Calculated properties

[r2SCAN+U] ferrous dihydrogen pyrophosphate (FeH2P2O7) (space group C2/c, #15), for T = 600 K: intragranular κ_lat along the b axis (grain size 100 nm) = 2.3 W/mK, c-axis lattice thermal conductivity of a single 100 nm grain = 1.8 W/mK
[r2SCAN+rVV10 with HSE06 band edges] LaTaO4(001) (P21/c)/Si2N2O(100) (Cmc21): band offset VBM(LaTaO4) − VBM(Si2N2O) = 1.41 eV, band offset CBM(LaTaO4) − CBM(Si2N2O) = -0.26 eV
[HSE06] hexagonal-diamond germanium (space group P63/mmc, #194), H_i: (-1/+1) level relative to the valence band maximum = 0.16 eV, (-1/+1) level's depth below the conduction band minimum = 0.23 eV
[r2SCAN with HSE06 band edges] anatase (titanium(IV) oxide), Nb_Ti (remark: further charges may be stable): (0/+1) level relative to the valence band maximum = 3.63 eV; vs lab value: TiO2 (phase not stated): defect level below the conduction band = 0.05 eV (for Nb, donor, approximate ionization energy)
[r²SCAN] BaAuAl2Sn (space group I4mm, #107): absolute value of the nuclear quadrupole coupling constant of gold = 80.2 MHz, highest zero-field quadrupole resonance frequency of the Au nuclei = 40.1 MHz
[r²SCAN] PtIrO4 (space group I41md, #109): Ir-site V_zz = 21.3 ×10²¹ V/m², EFG asymmetry (Ir) = 0.70, absolute value of the nuclear quadrupole coupling constant of iridium = 421 MHz, highest zero-field quadrupole resonance frequency of the Ir nuclei = 227 MHz
[r2SCAN + SOC] Ag3Mn3TiS8 (space group R-3m, #166): local orbital moment on Mn for spin quantisation along the c axis = 0.002 Bohr magnetons, Mn orbital magnetic moment (spin quantization axis along a) = 0.001 Bohr magnetons
[r2SCAN with HSE06 band edges] Mg6SnO8 (space group Fm-3m, #225), Sn_Mg, in the growth limit that most favours this defect (remark: further charges may be stable; The perfect crystal gains by a distortion that a defect or a carrier set off in another calculation, so it is probably unstable at 0 K, and these numbers are for the undistorted form): defect formation energy of the +1 charge state for E_F at the valence band edge = -0.69 eV
[HSE06] zincite (zinc monoxide), Ga_Zn (remark: further charges may be stable): (0/+1) level relative to the valence band maximum = 2.49 eV; vs lab value: ZnO (P63mc): defect level below the conduction band = 55 meV (for Ga, donor)
[r²SCAN] PtCu8Au2 (space group Immm), 197Au Mössbauer spectrum: ΔE_Q(Au) = 1.17 mm/s, Au-site V_zz = 9.78 ×10²¹ V/m², EFG asymmetry (Au) = 0.91
[r2SCAN + SOC] KSe3 (space group C2, #5) (remark: The undoped crystal's own electrons and holes change the coefficient by 10 μV/K or more up to 10¹⁸ per cm³ at 600 K and up to 10¹⁹ at 900 K, and the second set's often at heavier doping and lower temperature too. Those values, of which some even have their sign reversed, hang on the gap, and on giving electrons and holes the same relaxation time. r2SCAN usually makes a gap too narrow. HSE06 gives these bands a gap of 1.12 eV): Seebeck coefficient at zero doping and 600 K with 1/τ(E) ∝ DOS(E) = -9 uV/K
[r²SCAN] AuIn3Ga3Ge2 (space group P-62m, #189), 197Au nuclear gamma resonance (NGR) spectrum: ΔE_Q(Au) = 0.05 mm/s
[HSE06 + SOC] CsSnPS4 (space group Pnma), holes: Seebeck coefficient α for a doping density of 1e+18/cm³ at 300 K = 623 uV/K, Seebeck coefficient α for a doping density of 1e+19/cm³ at 300 K = 425 uV/K, Seebeck coefficient α for a doping density of 1e+20/cm³ at 300 K = 226 uV/K, Seebeck coefficient α for a doping density of 1e+21/cm³ at 300 K = 34 uV/K
[r²SCAN] Mg3Rh4Al (space group P4/mmm): hyperbolic window width = 0.00 eV
[G0W0 from HSE06] PbCrO4 (space group P21/c), on the r2SCAN structure: computed direct band gap = 3.55 eV; vs lab value: band gap = 2.3 eV (monazite, monoclinic P21/n, optical absorption)
[r²SCAN] amorphous SiO2 covered by W3Mo (remark: a learned potential made the glass): unrelaxed work of adhesion = 1.773 J/m²
[r²SCAN] MgPtAuZn (space group I-4m2, #119): Pt-site V_zz = 7.34 ×10²¹ V/m², EFG asymmetry (Pt) = 0.00
[r2SCAN with HSE06 band edges] Hf3O3N2 (space group Cm, #8), Nb_Hf, 2a site at (0.05, 0, 0.68): (0/+1) level relative to the valence band maximum = 3.17 eV, (0/+1) level's depth below the conduction band minimum = 1.25 eV, (-1/0) level relative to the valence band maximum = 3.49 eV, (-1/0) level's depth below the conduction band minimum = 0.94 eV, (-3/-1) level relative to the valence band maximum = 3.97 eV, (-3/-1) level's depth below the conduction band minimum = 0.46 eV
[r2SCAN + SOC] Mn2FeSn (space group Imm2, #44): Fe orbital moment for magnetization along the b axis = 0.061 Bohr magnetons, Fe orbital magnetic moment (spin quantization axis along a) = 0.058 Bohr magnetons
[r2SCAN + SOC] CrFeB3 (space group Cmcm, #63): anisotropy constant K = 0.064 MJ/m³, magnetic anisotropy energy (MAE) = 0.0078 meV per magnetic atom
[HSE06] alpha-SnO (space group P4/nmm), Y on Sn's site next to Y on Sn's site: metastable (+1/+2) level's depth below the conduction band minimum = 0.20 eV, metastable (0/+1) level's depth below the conduction band minimum = 0.34 eV
[r²SCAN] RhPt2Zn6 (space group C2/m, #12): Pt-site V_zz = 12.6 ×10²¹ V/m², EFG asymmetry (Pt) = 0.38
[r²SCAN] K2PbHgF8 (space group P2/m, #10): Hg-site V_zz = -46.4 ×10²¹ V/m², EFG asymmetry (Hg) = 0.46, absolute value of the nuclear quadrupole coupling constant of mercury = 434 MHz, highest zero-field quadrupole resonance frequency of the Hg nuclei = 224 MHz
[r2SCAN+rVV10] In3AsS3 (space group Cm, #8): In a-axis RMS displacement at 298 K = 0.129 angstrom, r.m.s. amplitude of vibration of indium parallel to the b axis at 298 K = 0.125 angstrom, 298 K rms displacement ⟨u_c²⟩^(1/2) of indium atoms = 0.132 angstrom, As a-axis RMS displacement at 298 K = 0.113 angstrom, r.m.s. amplitude of vibration of arsenic parallel to the b axis at 298 K = 0.126 angstrom, 298 K rms displacement ⟨u_c²⟩^(1/2) of arsenic atoms = 0.117 angstrom